{"compound": "corundum-type divanadium trioxide", "space_group": "R-3c", "method": "PBE", "V/N [Å3/atom]": 9.9, "experiment": "volume 9.88 Å³/atom (diffraction)"}
{"compound": "WSiC2", "space_group": "P6_3mc", "method": "LDA", "N(E) within ~0.2 eV of EF [states/eV per atom]": 0.456}
{"compound": "B2AlAs3", "space_group": "Imm2", "method": "HSE06@PBE", "calculated direct band gap [eV]": 1.480}
{"compound": "NiVF5", "space_group": "C2/c", "method": "PBE+U", "net magnetic moment μ [μB/atom]": 0.57}
{"compound": "3R-molybdenum(IV) selenide", "system": "under biaxial strain of +1.5% in the (0001) plane", "method": "PBE+D3(BJ)", "remark": "without LO-TO splitting", "ω_max(Γ) [cm⁻¹]": 341, "experiment": "MoSe2 (2H, P63/mmc): highest zone-centre phonon 353 cm⁻¹ (few layers, film, 2 layers, 300 K, confocal Raman)"}
{"compound": "ordered Si2.5Ge0.5N4", "space_group": "Pm", "system": "under biaxial strain of +0.75% in the (001) plane", "method": "PBE", "direction-averaged hole mass mh (harmonic mean) [m0]": 1.082, "ΔE vs. the undeformed cell [meV per atom]": 1.622, "mean in-plane normal stress in the tension-positive convention [GPa]": 3.167}
{"compound": "GaAl2P3", "space_group": "P3m1", "method": "r2SCAN", "V/N [Å3/atom]": 20.5}
{"compound": "MnNbGa2", "space_group": "Pmn2_1", "method": "PBEsol", "remark": "not the ground state", "mass per unit volume [g/cc]": 8.210, "average nearest-neighbor distance [Å]": 2.617, "unit-cell edge length a [Å]": 4.223, "unit-cell parameter b [Å]": 5.168, "unit-cell edge length c [Å]": 5.326, "mean distance between the Ga site and its first-shell neighbors [Å]": 2.811}